With r²SCAN+D3(BJ), we obtain for ordered InSe0.5S0.5 in R3m (remark: doubtful) a unit-cell edge length c of 24.87 Å.
With PET-OMAD-S (machine-learned potential), we obtain for As1 Cd1 Mg2 P1 in P3m1 (remark: without LO-TO splitting) a top zone-centre optical mode of 298 cm^-1.
With DFT (PBEsol), we obtain for silicon diselenide (SiSe2) in C2 (+2% (001) biaxial strain, out-of-plane dimension fixed) an electron band mass of 0.48 m₀.
With DFT (r2SCAN), we obtain for a sheet of InGe2SbS5 (+3.6% biaxial strain in its plane) an average distance from each atom to its closest neighbor of 2.684 Å, a z_max − z_min of the atomic positions of 12.04 Å, a minimum first-shell coordination distance d_min of S of 2.559 Å and a longest S bond length in the first coordination shell of 2.924 Å.
Calculations on the Sn-Pb compound SnPb3 in Fm-3m with DFT (PBEsol) yield a ΔH_f of 0.03 eV/atom.
Calculations on the Co-Pt-Cu compound CoPtCu4 in R-3m with MACE-MPA-0 (machine-learned potential) yield an atomic volume of 15.5 A^3/atom.
Calculations on ordered In0.625Sc0.375N in Cmm2 with PET-MAD-S 1.6 (machine-learned potential) yield a lowest ω_opt(Γ) (< 0 if imaginary) of 98.12 cm^-1.
With DFT (PBE), we obtain for ordered Ge0.125Si0.875C in R3m (ε_biax = -0.8% in the (0001) plane) an atomic volume of 10.6 A^3/atom.
With DFT (PBEsol), we obtain for defect chalcopyrite cadmium thioaluminate an atomic volume of 22.1 A^3/atom. Measurements on it find a volume of 22.82 Å³/atom (diffraction).
Calculations on Ag4TiSe2S2 in P-421m with SevenNet-0 (machine-learned potential) yield an atomic volume of 24.6 A^3/atom.
With PET-OMat-S (machine-learned potential), we obtain for SnWO5 (tin tungsten oxide) in Cc an atomic volume of 12.6 A^3/atom.
With DFT (r2SCAN), we obtain for Sc4YN5 in Immm a S-wave velocity of the polycrystalline material of 5.757 km/s and a θ_D from elastic constants of 824.5 K.